First-principles data

Calculations on scandium monogermanide (ScGe) (Pnma, orthorhombic) with DFT (PBEsol) yield a volume per atom of 18.6 Å^3/atom. Calculations on Bi2S2Se (R-3m, rhombohedral) (+0.8% uniaxial strain along [1-100]) with HSE06+D3(BJ) yield a volume per atom of 25.7 Å^3/atom. Calculations on magnesium chromium tin oxide (MgCr2SnO6) (R3, rhombohedral) with HISS yield a volume per atom of 10.2 Å^3/atom. Calculations on magnesium zinc telluride (Mg5ZnTe6) (P-31m, trigonal) (-2% uniaxial strain along [0001]) with SG4 yield a volume per atom of 24.8 Å^3/atom. With DFT (r2SCAN), we obtain for SnGe4 (C2/m) a volume per atom of 25.1 Å^3/atom. Calculations on MgScInAl (Pmmm) with hybrid DFT (HSE06) yield a volume per atom of 20.3 Å^3/atom. Calculations on intermetallic Sc3RuLi2 (P4/mmm, tetragonal) with DFT (PBEsol) yield a volume per atom of 19.6 Å^3/atom. Calculations on HfTi3C2N2 (I4/mmm, tetragonal) with GFN1-xTB (tight binding) yield a volume per atom of 10.1 Å^3/atom. With DFT (r2SCAN), we obtain for CdCN2 (R-3m) (+1.5% uniaxial strain along [11-20]) a volume per atom of 13.3 Å^3/atom. When unstrained CdCN2 (R-3m) is measured, the volume is 13.10 Å³/atom (diffraction). With DFT (PBEsol), we obtain for MgSn2S2Se (I4/mmm) a volume per atom of 22.9 Å^3/atom. Calculations on intermetallic LaPdAg2 (R3m, rhombohedral) with AM05 yield a volume per atom of 21.6 Å^3/atom. With DFT (PBEsol), we obtain for bismuth molybdenum oxide (Bi2MoO6) (I-42m, tetragonal) a volume per atom of 15.5 Å^3/atom. Experiment gives Bi2MoO6 (Pca21) a volume of 13.62 Å³/atom (diffraction).